Task: estimate the DFT-HSE06 result for MoNi5(10-10) in P-62m, #189 (7.5 Å thick film).
Answer: computed band gap 0.0 eV

Task: estimate the DFT-HSE06 result for Ba5SSe4 in Immm, #71.
Answer: computed band gap 2.9 eV

Task: estimate the HISS+SOC result for the (11-20) surface of BaGaSnH in P3m1 (11.3 Å film).
Answer: computed band gap 0.8 eV

As measured, bulk NbRh (phase not stated) has a band gap of 0 eV (a metal, no gap).
Task: estimate the DFT-HSE06 result for NbRh(110) in Pmma, #51 (3.7 Å thick film).
Answer: computed band gap 0.0 eV

Task: estimate the MS1 result for a sheet of Ge2SeTe in Pmc21, #26 (layer count 1).
Answer: computed band gap 1.0 eV

Q: What does HISS give for Mg5Pd4Ni(110) in P4/mmm, #123 (8.5 Å thick film)?
A: The computed band gap is 0.0 eV.

Q: What does DFT-HSE06 give for Ca3Pt2In3(10-10) in P-62m, #189 (19.1 Å thick film)?
A: The computed band gap is 0.0 eV.

Task: estimate the r2SCAN+D3(BJ)+SOC result for the (11-20) surface of LiLuSTe in P3m1 (10.2 Å film).
Answer: computed band gap 2.2 eV

Q: What does DFT-HSE06 give for La2PtSe(11-20) in P63/mmc, #194 (6.2 Å thick film)?
A: The computed band gap is 0.3 eV.

Task: estimate the optB88-vdW result for a (110) film of Zr2TiCu (approx. thickness 11 Å, Au instead of the outermost Cu).
Answer: computed band gap 0.0 eV

Task: estimate the DFT-HSE06 result for a (110) film of Mg4AgIn5 (approx. thickness 9 Å, Cd instead of the outermost In).
Answer: computed band gap 0.0 eV

Q: What does DFT-HSE06 give for BeHg4S2Se3 in Imm2?
A: The computed band gap is 0.5 eV.

Task: estimate the DFT-r2SCAN result for Sc6FeCoAg4 in Amm2, #38.
Answer: computed band gap 0.0 eV

Task: estimate the DFT-HSE06 result for CuCd2InS4 in Fmm2, #42.
Answer: computed band gap 1.5 eV

Q: What does HSE03 give for Pd3Ni in I4/mmm, #139?
A: The computed band gap is 0.0 eV.

Experiment gives bulk W (β, Pm-3n) a band gap of 0 eV (a metal, no gap).
Q: What does HSE03 give for A15 W(110) (4.4 Å thick film)?
A: The computed band gap is 0.0 eV.

Q: What does HISS give for In2HfSiO7(010) in Cm, #8 (13.2 Å thick film)?
A: The computed band gap is 5.1 eV.

Q: What does HISS give for CaLa2RhS2O4 in P-1 (remark: doubtful)?
A: The computed band gap is 1.8 eV.

Task: estimate the MS1 result for L11 AuCu.
Answer: computed band gap 0.0 eV

Task: estimate the HSE06@PBE result for a sheet of Al6TeSe5.
Answer: computed band gap 2.7 eV

Q: What does DFT-HSE06 give for Pd7Al3(110) in C2/m, #12 (15.4 Å thick film)?
A: The computed band gap is 0.0 eV.

Task: estimate the DFT-HSE06 result for Sr3RhIn3Sn2 in P-62m, #189.
Answer: computed band gap 0.0 eV

Q: What does DFT-PBEsol give for InBiSe2(10-10) in R-3m, #166 (3.7 Å thick film)?
A: The computed band gap is 0.0 eV.

Experiment gives LiC6 (P6/mmm) a band gap of 0 eV (a metal, no gap).
Q: What does WC give for lithium-intercalated graphite (LiC6)?
A: The computed band gap is 0.0 eV.

Task: estimate the DSH result for half-Heusler TiIrAs in F-43m.
Answer: computed band gap 1.3 eV

Q: What does HISS give for YSc4(110) in I4/mmm, #139 (7.0 Å thick film)?
A: The computed band gap is 0.0 eV.

Task: estimate the DFT-HSE06 result for the (10-10) surface of Sc2PdGa3 in P63/mmc (13.7 Å film).
Answer: computed band gap 0.0 eV

Q: What does HSEsol give for Y3Cu4Zn2(110) in C2/m, #12 (11.6 Å thick film)?
A: The computed band gap is 0.0 eV.

Experiment gives TiSe2 (normal phase, 2 trilayers, P-3m1) a band gap of 0.05 eV (few layers, film, 2 layers, 300 K, ARPES lineshape fitting).
Task: estimate the DFT-r2SCAN result for a sheet of TiSe2 in R-3m (1 layer).
Answer: computed band gap 0.0 eV

Task: estimate the HISS+SOC result for Cs2CuAuBr6(100) in I4/mmm, #139 (15.1 Å thick film).
Answer: computed band gap 2.0 eV

Task: estimate the DFT-PBEsol result for CsLiCd3O4(010) in Cm, #8 (3.7 Å thick film).
Answer: computed band gap 1.3 eV

Task: estimate the DFT-HSE06 result for Y3AgAl3Ge2(10-10) in P-62m, #189 (12.1 Å thick film).
Answer: computed band gap 0.0 eV